compound  symmetry  case  theory  mean atomic volume [Å³ per atom]  measured
SiCl3  R-3  -0.8% biaxial strain in the (0001) plane  r2SCAN+D3(BJ)  28  -
tetragonal ScRuZn$_5$  P4/mmm  -  DFT (r2SCAN)  17  -
Cu3RuF7  Cm  -  DFT-PBEsol  13  -
fergusonite YNbO4  C2/c  -  HISS  12  volume = 12.36 Å³/atom (diffraction)
orthorhombic ordered Sn$_{0.25}$Ge$_{0.75}$Te  Pmmm  pressurized to 0.5 GPa  DFT (LDA)  27  -
monoclinic AgCuSe$_6$  C2/m  (100) biaxial strain, ε = +1%  r2SCAN+rVV10  25  -
triclinic C$_{11}$H$_{12}$FIN$_4$O$_3$  P1  -  rVV10  10  volume = 10.30 Å³/atom (293 K, diffraction)
trigonal PtCo$_4$Ni  P3m1  -  MACE-MPA-0 (machine-learned potential)  12  -